DFT results

Si7C (Pm), +3% biaxial strain in the (100) plane by Tersoff (force field) -> mean atomic volume 17.7 Å^3/atom
rock salt HgTe, at 4 GPa by MACE-MPA-0 (machine-learned potential) -> mean atomic volume 27.3 Å^3/atom; vs measured: HgTe (F-43m) at ambient pressure: volume 33.70 Å³/atom (diffraction)
Ag₂Al₂S₂SeTe (P1), P1 order with 67% unlike pairs by HSE06 -> mean atomic volume 24.4 Å^3/atom
HfO₄W (P2₁3) by r2SCAN -> mean atomic volume 10.2 Å^3/atom
ZrPt5Co2 (I4/mmm), spins alternating (001) planes by HSE06 -> mean atomic volume 15.2 Å^3/atom
antiperovskite Ca₃OSn (Pm3̄m), -1.5% biaxial strain in the (110) plane by r2SCAN -> mean atomic volume 22.0 Å^3/atom; vs measured: unstrained Ca3OSn (Pm-3m): volume 22.59 Å³/atom (diffraction)
Al₃Cd₂CrO₈ (R3̄m) by MACE-MPA-0 (machine-learned potential) -> mean atomic volume 11.1 Å^3/atom
Cu₄Pd₈Sc₃Y (Immm), -0.75% uniaxial strain along [001] by PET-OMat-S (machine-learned potential) -> mean atomic volume 15.9 Å^3/atom
Ge₄SeTe₃ (Pm3̄m) by r2SCAN+SOC -> mean atomic volume 25.6 Å^3/atom
AsLaRb (Imm2) by PET-OMat-S (machine-learned potential) -> mean atomic volume 34.2 Å^3/atom
Ge₂LuOs₂ (I4/mmm) by r2SCAN -> mean atomic volume 17.4 Å^3/atom
Cu₂PdZn₂ (R3̄m) by r2SCAN -> mean atomic volume 12.9 Å^3/atom
CuPt (C2), -3.6% biaxial strain in the (100) plane by PET-OMat-S (machine-learned potential) -> mean atomic volume 13.3 Å^3/atom
IrRhSc₃Sn (I4/mmm) by PET-MAD-S 1.6 (machine-learned potential) -> mean atomic volume 18.7 Å^3/atom
Cl₃FK₂V (Immm), no spin by optB88-vdW -> mean atomic volume 22.0 Å^3/atom
Co₃Sc₂Si (P6₃/mmc) by PBEsol -> mean atomic volume 13.1 Å^3/atom; vs measured: volume 13.96 Å³/atom (diffraction)